Simulation summary

At the MACE-MPA-0+D3(BJ) (machine-learned potential) level, tetragonal MgSn3O4 (space group P4mm) shows a volume of 17.7 Å³/atom. At the GGA-PBE level, orthorhombic zirconium(IV) oxide (space group Pca21) shows a volume of 11.5 Å³/atom. As measured, it has a volume of 11.28 Å³/atom (diffraction). According to PBE+D3(BJ), monoclinic Hf4SSe7 (space group Cm) (-1.2% biaxial strain parallel to (100)) has a volume of 23.4 Å³/atom. According to SevenNet-0 (machine-learned potential), tetragonal NaLaSn2O6 (space group P4/mmm) has a volume of 13.6 Å³/atom. At the EAM (force field) level, tetragonal Fe2CoPt5Ni2 (space group P4mm) (-1% biaxial strain parallel to (100)) shows a volume of 12.6 Å³/atom. At the PET-MAD-S 1.6 (machine-learned potential) level, tetragonal LaNi2P2 (space group I4/mmm) (+1% uniaxial strain parallel to [110]) (remark: doubtful: it relaxed to a cell whose proportions differ from the given one's by over 8%) shows a volume of 15.8 Å³/atom. Measurements on unstrained LaNi2P2 (I4/mmm) find a volume of 15.47 Å³/atom (diffraction). According to PBE+D3(BJ), trigonal Pt2S2SeTe (space group P3m1) has a volume of 20.0 Å³/atom. According to PET-MAD-S 1.6 (machine-learned potential), tetragonal TiTaAl6 (space group P4/mmm) (+1% biaxial strain parallel to (001)) has a volume of 15.9 Å³/atom. According to GGA-PBEsol, CsRbTiBr3I3 (space group C2) has a volume of 36.5 Å³/atom. According to PET-MAD-S 1.6+D3(BJ) (machine-learned potential), trigonal Zn2NCl (space group P3m1) has a volume of 16.1 Å³/atom. At the GGA-PBEsol level, rhombohedral Li2IrReO6 (space group R3) (-1% biaxial strain parallel to (0001)) shows a volume of 9.8 Å³/atom. At the GFN1-xTB (tight binding) level, orthorhombic ZrV4N5 (space group Immm) (remark: doubtful: it relaxed to a cell whose proportions differ from the given one's by over 8%) shows a volume of 8.5 Å³/atom.